Formula & Symmetry & Theory & Remark & Result & experiment \\
\hline
alpha-gadolinium sesquisulfide & - & HSE06 & - & computed least direct gap 1.56 eV & - \\
MgNiO2 & P4/m & HSE06 & - & computed least direct gap 5.11 eV; density 5.22 g/cm³; energy above competing phases 6 meV/atom & - \\
phenakite-type Be2GeO4 & - & HSE06 & - & computed least direct gap 6.22 eV; computed band gap with spin-orbit coupling 6.22 eV & - \\
Ba4PoO6 & R-3c & r2SCAN & - & computed least direct gap 2.41 eV & - \\
rhenium ditelluride (ReTe2) & P-1 & HSE06 & - & computed least direct gap 1.27 eV & - \\
CdP2H & P2/c & r2SCAN & - & computed least direct gap 1.87 eV & - \\
scandium vanadate (ScVO4) & Pnma & r2SCAN+rVV10 & - & computed least direct gap 3.60 eV & ScVO4 (I41/amd): optical gap = 3.49 eV (77 K, lowest band of the luminescence excitation spectrum) \\
Ba2Sn & Pnma & HSE06 & - & computed least direct gap 0.37 eV; computed band gap with spin-orbit coupling 0.37 eV & - \\
ordered Mg0.75Hg0.25Te & I-42m & HSE06 & - & computed least direct gap 2.30 eV & - \\
AlZnLiTeO6 & Pna21 & r2SCAN & - & computed least direct gap 2.77 eV & - \\
MgBe3C4O12 & C2 & HSE06 & - & computed least direct gap 8.16 eV & - \\
Al2Ba7Se9 & P312 & r2SCANh & - & computed least direct gap 2.41 eV; computed band gap with spin-orbit coupling 2.33 eV; density 4.39 g/cm³ & - \\
WZnN2 & P63/mmc & HSE06 & - & computed least direct gap 2.39 eV; computed band gap with spin-orbit coupling 0.95 eV & - \\
Al2Cd2O5 & Ima2 & HSE06 & - & computed least direct gap 2.53 eV; computed band gap with spin-orbit coupling 2.53 eV & - \\
SrB2O3F2 & P21 & HSE06 & - & computed least direct gap 9.67 eV; computed band gap with spin-orbit coupling 9.13 eV & - \\
KNaBaCu4O8 & Amm2 & r2SCAN+U & - & computed least direct gap 1.39 eV & - \\
BiAsO3 & P21/c & HSE06 & - & computed least direct gap 4.23 eV; computed band gap with spin-orbit coupling 3.59 eV; density 6.76 g/cm³; energy above competing phases -34 meV/atom & - \\
CuCs2SbO4 & P21/m & HSE06 & - & computed least direct gap 3.02 eV; computed band gap with spin-orbit coupling 3.01 eV & - \\
Ca2BeN2 & I4/mmm & HSE06 & - & computed least direct gap 2.08 eV & - \\
Ta2HfZnO8 & P2 & HSE06 & - & computed least direct gap 5.62 eV; density 8.73 g/cm³; energy above competing phases -1 meV/atom & - \\
scheelite holmium orthovanadate & - & HSE06 & 4f levels left out & computed least direct gap 4.46 eV & HoVO4 (I41/amd): band gap = 3.79 eV (optical absorption) \\
WSc2O6 & P-31m & HSE06 & - & computed least direct gap 3.82 eV; computed band gap with spin-orbit coupling 3.79 eV & - \\
Cs3TlPb4O6 & P21/m & HSE06 & - & computed least direct gap 3.21 eV; computed band gap with spin-orbit coupling 3.09 eV; density 6.40 g/cm³; energy above competing phases 0 meV/atom & - \\
ordered Mg0.25Hg0.75S & P-43m & HSEsol & - & computed least direct gap 1.28 eV; density 6.43 g/cm³; energy above competing phases 20 meV/atom & - \\